We ran r2SCAN on Pd₂SnBi [Pmmn, No. 59] and found that its bulk modulus B_0 is 107 GPa.

When ZrO₂ (zirconium(IV) oxide) [Pca2₁, No. 29] is calculated with r2SCAN+rVV10, the heat of formation is -3.79 eV per atom. Experiment gives ZrO2 (monoclinic, P21/c) a formation enthalpy of -258.1 kcal/mol, or -3.731 eV/atom.

We ran r2SCAN+U on Ca₁₆BiMo₁₅O₄₈ [P1, No. 1] and found that its bulk modulus B_0 is 168 GPa.

When zincochromite (zinc chromite) is calculated with a search for hops corrected in HSE06 (with a learned potential, which alone relaxed some or all structures) (remark: here with no correction for the supercell's size), the O vacancy migration barrier for 3D diffusion (HSE06) is 1.96 eV.

We ran r2SCAN+rVV10 on the (0001) surface of Bi₃Se₂ [R-3m, No. 166] and found that its γ_surf is 0.33 J/m^2.

When TaVO4 [I41md] is calculated with HSE06, the calculated band gap E_g is 2.80 eV.

When B19 WIr [Pmma, No. 51] is calculated with RPBE, the H adsorption energy (RPBE) is -0.474 eV.

We ran r2SCAN on Bi₃O₄Cl [C2/c, No. 15] and found that its mass density is 7.90 g/cc, its energy relative to the most stable decomposition products is 2 meV per atom and its E_coh is 3.79 eV per atom.

We ran HSE06 on tolovkite (IrSbS) [P213] and found that its average volume per atom is 18.3 A^3/atom. Experiment gives IrSbS (Pca21) a volume of 18.23 Å³/atom (diffraction).

We ran r2SCAN+rVV10 on Sc₃GeSe₂ [Fddd, No. 70] and found that its net magnetic moment μ is 0.00 μB/atom.

We ran r2SCAN+rVV10 on CoB₃₁N₃₂ [C2, No. 5] and found that its average volume per atom is 9.0 A^3/atom.

When K₂HfBr₆ (potassium hexabromohafnate) [Fm-3m, No. 225] is calculated with PBE0, the DFT-PBE0 energy gap E_g is 4.94 eV.

When ZrMo₂O₈ (zirconium(IV) molybdate) [C2/m, No. 12] (gap: HSE06) is calculated with the Bethe-Salpeter equation (on r2SCAN's bands, from HSE06's gap), the first optically allowed excitonic transition energy (using the HSE06 bandgap) is 3.38 eV.

We ran r2SCAN on weberite calcium pyroantimonate and found that its net magnetic moment μ is 0.00 μB/atom.

When BTe [P63/mmc] is calculated with optB86b-vdW, the net magnetic moment μ is 0.00 μB/atom.

We ran r2SCAN on an interstitial B atom in Y₅ZrN₆ [C2/m, No. 12] and found that its B binding energy (one added atom) is -3.25 eV, its ΔV on adding one B atom is 15.5 Å^3 and its net cell magnetic moment change ΔM for one added B atom is 0.00 Bohr magnetons.

We ran r2SCAN+rVV10 on the (100) surface of Mg₂CdZnS₄ [Pmn2₁, No. 31] and found that its γ_surf is 0.67 J/m^2.

We ran r2SCAN+rVV10 on HoInS2 [R-3m] and found that its bulk modulus B_0 is 50 GPa.

When hexagonal Cs₂NaFeF₆ is calculated with r2SCAN+U, the mass density is 4.43 g/cc and the energy relative to the most stable decomposition products is -33 meV per atom.

When Pd₂Bi [I4/mmm, No. 139] is calculated with PBEsol, the mass density is 12.92 g/cc, the energy relative to the most stable decomposition products is 24 meV per atom and the D(E_F) is 0.42 per eV per atom.

When Ni32B [P-43m] (no spin) is calculated with r2SCAN, the heat of formation is 0.17 eV per atom.

When AgCdGaTe₃ [C222₁, No. 20] is calculated with G0W0 with spin-orbit coupling, the calculated band gap E_g is 1.12 eV.

When Zn₃In₂Te₆ [R3, No. 146] is calculated with r2SCAN+rVV10, the heat of formation is -0.48 eV per atom.

When InAl₂Sb₃ [Cc, No. 9] is calculated with r2SCAN, the average volume per atom is 31.2 A^3/atom.

When MnRu₁₆Si₁₅ [Fm-3m, No. 225] is calculated with r2SCAN, the heat of formation is -0.65 eV per atom.

When Zr4CuGe [P4/mcc] (slab: large) is calculated with RPBE (remark: −2.85 eV and −2.41 eV on other faces), the *CO adsorption energy ΔE from RPBE is -2.783 eV.

We ran HSE06 on Ga₃O₃N [R-3m, No. 166] and found that its calculated band gap E_g is 3.44 eV.

When Mg₂BN₂Br [C2/c, No. 15] is calculated with r2SCAN+rVV10, the bulk modulus B_0 is 75 GPa.

We ran r2SCAN on a neutral O vacancy defect in ilmenite-type zinc metatitanate and found that its total magnetic moment difference (cell with one vacancy minus perfect cell) is 0.00 Bohr magnetons.

We ran the study of doping limits (r2SCAN, against HSE06's band edges) on Mg₄HgS₅ [R3m, No. 160] and found that its n-type dopability limit below the conduction-band minimum (CBM) is 0.154 eV.

When the (102) surface of Mn₃FeCo₄ [P4/mmm, No. 123] is calculated with r2SCAN, the γ_surf is 2.50 J/m^2.

We ran HSE06 on Mg₄V₂O₉ [P-3c1, No. 165] and found that its calculated E_g^dir is 3.56 eV.